Simulation summary

Crystal & Space group & System & measured & Theory & Remark & Result \\
\hline
CaPtCuGa2 & I-4m2 & - & - & DFT-HSE06 & - & density of states within about 0.2 eV of the Fermi energy 0.409 states/eV per atom \\
Ca2PbBr6 & C2/m & - & - & r²SCAN+D3(BJ) & - & formation energy per atom -2.1 eV/atom \\
TiSnS2Se2 & P-3m1 & Al on the Ti site, 1 in 4 & - & rVV10 & - & ΔE_sub 1.6 eV \\
Ta4TiC5 & R-3m & Hf on the Ta site (site 2 of 2), 1 in 16 & - & r²SCAN+SOC & - & density of states within about 0.4 eV of the Fermi energy 0.294 states/eV per atom \\
Pb4CdS3Se2 & I4mm & - & - & DFT-HSE06 & - & computed band gap 0.8 eV \\
BaPtZn & P63/mmc & Rb on the Ba site, 1 in 8 & - & DFT-PBEsol & - & ΔE_sub 1.6 eV \\
Sc8Ta & I4/mmm & neutral H interstitial, 27-atom cell & - & DFT-HSE06 & - & density of states within about 0.4 eV of the Fermi energy 0.962 states/eV per atom \\
ordered SnS0.8Se1.2 & P3m1 & - & SnS0.8Se1.2 (alloy, P-3m1): band gap 1.53 eV (300 K, piezoreflectance) & HSE06+D3(BJ) & - & computed width of the largest electronic gap close to EF 1.160 eV; computed HOMO-LUMO gap 1.160 eV \\
hexagonal GaTe & P63/mmc & Mn substituting for Te, 1 in 16 & - & r²SCAN+D3(BJ) & - & ΔE_sub 2.8 eV \\
NiAg4Al5 & Pm & In on the Al site (site 1 of 5), 1 in 20 & - & DFT-r2SCAN & - & unit cell dimension a 2.927 angstrom; lattice parameter b 4.243 angstrom; cell parameter along the c axis 12.75 angstrom; average distance from the dopant site to its 12 nearest neighbors 2.918 angstrom; per-atom volume change ΔV/V0 1.341 % \\
Ta4IrRhNi16 & P-1 & - & - & DFT-r2SCAN & - & alloy formation enthalpy from the C2/m parent compounds Ta2RhNi8 and Ta2IrNi8 -0.265 meV per atom \\
Cs2TcBr4I2 & I4/mmm & (100) surface, 3.9 Å film & - & DFT-HSE06 & - & vacuum work function 5.7 eV \\
MnGe2Cl6 & C2/m & neutral H in an interstitial position, 27-atom cell, from the pure elements & - & r²SCAN+rVV10 & - & formation enthalpy 1.6 eV \\
Sr2Pd2Bi3 & C2/m & (100) facet, 5.3 Å film & - & DFT-HSE06 & doubtful & vacuum work function 2.7 eV \\
MgScSe2 & P-3m1 & neutral native Se interstitial, 36-atom cell & - & r²SCAN+D3(BJ) & - & density of states within about 0.4 eV of the Fermi energy 0.262 states/eV per atom \\
NbCoP & Pnma & (010) facet, 7.1 Å film & - & DFT-r2SCAN & - & vacuum work function 4.4 eV \\
hexagonal zirconium monophosphide & P63/mmc & Nb on the Zr site, 1 in 16 & - & v2-sregTM & - & density of states within about 0.4 eV of the Fermi energy 0.318 states/eV per atom \\
gamma-H4NBr & - & two-dimensional structure, 2 layers & - & HSE06+D3 & - & electron affinity χ 2.3 eV \\
K2NiF4-type dipotassium tetrafluorozincate & - & O on the F site (6-fold site), 1 in 20 & - & DFT-PBEsol & doubtful & computed width of the largest electronic gap close to EF 3.942 eV \\
MgTi2Sn & P4/mmm & neutral Mg vacancy, 32-atom cell & - & DFT-PBEsol & - & density of states within about 0.4 eV of the Fermi energy 1.042 states/eV per atom \\
Sn2GeSi9 & P3m1 & neutral Si vacancy (site 3 of 9), 48-atom cell, from the pure elements & - & DFT-PBEsol & - & formation enthalpy 1.3 eV \\
YCoIn5 & P4/mmm & - & - & DFT-HSE06 & - & density of states within about 0.4 eV of the Fermi energy 0.304 states/eV per atom \\
AgF (argentous fluoride) & P63/mmc & - & AgF (Fm-3m): formation enthalpy -204.6 kJ/mol (298 K) & vdW-DF3-opt1 & doubtful: it includes the strain energy of another functional's geometry & formation energy per atom -1.0 eV/atom \\
Ca2IrPd3Sn4 & P-4m2 & - & - & SOGGA & - & density of states within about 0.4 eV of the Fermi energy 0.470 states/eV per atom \\
Y3LuW4N12 & C2 & - & - & AM05 & doubtful: it includes the strain energy of another functional's geometry & alloy formation enthalpy from the C2/c parent compounds YWN3 and LuWN3 -4.590 meV per atom \\
orthorhombic Cu2GeSe3 & Imm2 & Au substituting for Ge, 1 in 5 & - & PET-OMat-S (machine-learned potential) & - & ΔE_sub 0.9 eV \\
ZrIrSi & Pnma & (100) facet, 6.5 Å film & - & vdW-DF2 & - & vacuum work function 4.5 eV \\
Tl2MnCl6 & Fm-3m & - & - & DFT-PBEsol & - & largest on-site spin moment 2.777 μB; MAE (positive for easy axis) 0.000 meV per atom; magneto-crystalline anisotropy energy (MAE) per volume (positive values favour an easy axis) 0.000 MJ/m³; element-resolved orbital moment for the most magnetic element 0.001 μB \\
VPt8 & I4/mmm & (110) facet, 5.9 Å film & - & DFT-HSE06 & - & computed band gap 0.0 eV \\
Ti4W & P21/m & (010) facet, 4.6 Å film & - & PET-MAD-S 1.6 (machine-learned potential) & - & surface energy γ 2.2 J/m^2 \\
WB4 (tungsten tetraboride) & P63/mmc & (10-10) facet, 7.6 Å film & - & r²SCAN+SOC & doubtful: it includes the strain energy of another functional's geometry & surface energy γ 2.9 J/m^2 \\
Hf2TaNbGe2 & Immm & (001) surface, 14.7 Å film & - & SevenNet-l3i5 (machine-learned potential) & - & surface energy γ 1.3 J/m^2 \\